DFT results

Formula & Space group & System & Method & Result & observed \\
\hline
Hf$_{2}$CdN & P6$_{3}$/mmc, #194 & - & r²SCAN & density 11.97 g cm⁻³; cohesive energy per atom 5.66 eV/atom; total density of states (TDOS) at E$_{F}$ 0.333 per eV per atom & - \\
ilmenite-type manganese metastannate & - & - & r²SCAN & net magnetization 0.00 μB per atom & - \\
Nb$_{5}$Bi (001) surface & P4$_{2}$/mmc, #131 & - & r²SCAN & workfunction 3.71 eV & - \\
ordered Hg$_{0.25}$Zn$_{0.75}$Te & I$\bar{4}$2m, #121 & temperature: 600, bands: hse06, carriers: electrons, doping: 19 & strained cells' levels (r²SCAN, without spin-orbit coupling) & electron deformation potential 6.7 eV & - \\
Hf$_{2}$Sb$_{3}$Te & Cm, #8 & - & r²SCAN & net magnetization 0.00 μB per atom & - \\
Y$_{2}$Ni$_{4}$AlSi$_{3}$ & P$\bar{4}$m2, #115 & - & PBEsol & net magnetization 0.00 μB per atom & - \\
Ca$_{2}$BiO$_{2}$(AsO$_{4}$) & Cmc2$_{1}$, #36 & (130) surface & r²SCAN & surface formation energy 0.62 J/m^2 & - \\
Er$_{6}$Ga$_{2}$Al & Pnma, #62 & wavelength: 633, thickness: 10 & r²SCAN+rVV10 & lowest principal plasma energy 1.86 eV; intermediate principal plasma energy normalized to the largest 0.80; R(633 nm) 54 %; plasmonic FOM (−Re ε/Im ε) at 633 nm 0.04; CIELAB lightness 78; a* (CIE 1976 L*a*b*) -1 & - \\
Li$_{2}$SrCu$_{2}$P$_{2}$ & R$\bar{3}$m, #166 & - & r²SCAN & calculated band gap E$_{g}$ 0.00 eV & - \\
Ru4Rh5 & R-3m & spin-orbit: if heavy & anisotropic Eliashberg theory in r²SCAN & anisotropic Eliashberg Tc with the r2SCAN functional (incl. SOC correction, if any) 1.0 K & - \\
TmPtAs & P6$_{3}$/mmc, #194 & - & r²SCAN & enthalpy of formation -1.35 eV/atom & - \\
Tl2MgF4 & I4/mmm & - & r²SCAN & net magnetization 0.00 μB per atom & - \\
NbRhSb & Pnma, #62 & - & r²SCAN & enthalpy of formation -0.38 eV/atom & - \\
scheelite-type zirconium germanate & - & - & r²SCAN & bulk modulus B 228 GPa & bulk modulus 238 GPa (high-pressure angle-dispersive powder X-ray diffraction) \\
Fe$_{7}$Ni$_{3}$ & C2/m, #12 & - & r²SCAN & intermediate principal plasma energy normalized to the largest 0.99; fraction of incident solar radiation absorbed by a flat surface 34 %; T$_{vis}$ (daylight, 10 nm thick film) 25 %; plasmonic FOM (−Re ε/Im ε) at 250 nm 0.74; R(250 nm) 55 %; polarization-dependent reflectance difference (250 nm) 1 points & - \\
Mn$_{4}$FeGa & Amm2, #38 & - & r²SCAN & bulk modulus B 93 GPa & - \\
AgHg$_{2}$GaS$_{4}$ & I$\bar{4}$2m, #121 & - & MPB, on r²SCAN with the gap of HSE06 & minimum wavelength for anomalous GVD in a waveguide 1293 nm & - \\
Mg2HgS3 & Cmc21 & - & HSE06 & calculated minimum direct energy gap 3.02 eV & - \\
Ta$_{3}$VO$_{8}$ & Cm, #8 & - & r²SCAN, from the optical spectrum & Drude plasma energy ħω_p 2.02 eV & - \\
CuAu-I ordered InGaAs2 & P-4m2 & - & r²SCAN+rVV10 & a-axis lattice thermal conductivity at 300 K (r2SCAN, phonon BTE) 21.80 W/m·K; κ$_{L}$ along b at 300 K (r2SCAN, phonon BTE) 21.80 W/m·K; c-axis lattice thermal conductivity at 300 K from the Boltzmann transport equation with r2SCAN 19.13 W/m·K; phonon mean-free-path at a normalised accumulated thermal conductivity of 0.5 at 300 K (Peierls–Boltzmann equation, r²SCAN) 228.9 nm; lattice contribution to the thermal conductivity at 300 K (directional average, single isotope per element, r2SCAN + BTE) 21.02 W/m·K; four-phonon (4ph) share of scattering among the phonons responsible for heat transport at 300 K from the Peierls–Boltzmann equation in r2SCAN 12.3 % & In0.5Ga0.5As (alloy, F-43m): thermal conductivity 0.05 W/(cm K) (polycrystal, lattice part, minimum of the alloy series) \\
manganese distannide (MnSn$_{2}$) & I4/mcm, #140 & - & PBEsol & average linear CTE at 300 K from full quasi-harmonic PBEsol calculations 19.5 ×10⁻⁶ K⁻¹; absolute ratio of negative- to positive-Grüneisen mode contributions to thermal expansion at 300 K (PBEsol) 0.00 % & - \\
Mg$_{3}$WO$_{6}$ & P2$_{1}$/c, #14 & - & a calculation of effective masses (r²SCAN on HSE06's structure, without spin-orbit coupling) & energy of the lowest opposite-spin conduction state above the conduction band minimum 0.00 eV; energy separation to the next conduction band at the CBM 0.33 eV; closest approach in energy of the top valence band to the next lower band around the VBM 0.04 eV; minimum eigenvalue of the hole effective-mass tensor 3.12 m₀; maximum eigenvalue of the hole effective-mass tensor 4.16 m₀; magnitude of the exchange splitting of the valence band edge 0.00 eV & - \\
TiO & Fm-3m & - & r²SCAN & maximum magnetic moment on an individual atom 0.83 μB; net magnetization 0.00 T; magnitude of the spin polarization at the Fermi level 0.00 %; lowest energy among non-FM spin configurations, referenced to FM -39 meV per magnetic atom & - \\
Li8CeO6 & R-3 & - & AMSET (on r²SCAN's bands) & electron mobility in the photodiode 0.0 cm² V⁻¹ s⁻¹; mobility μ$_{p}$ of holes in the photodiode material 3.4 cm² V⁻¹ s⁻¹ & - \\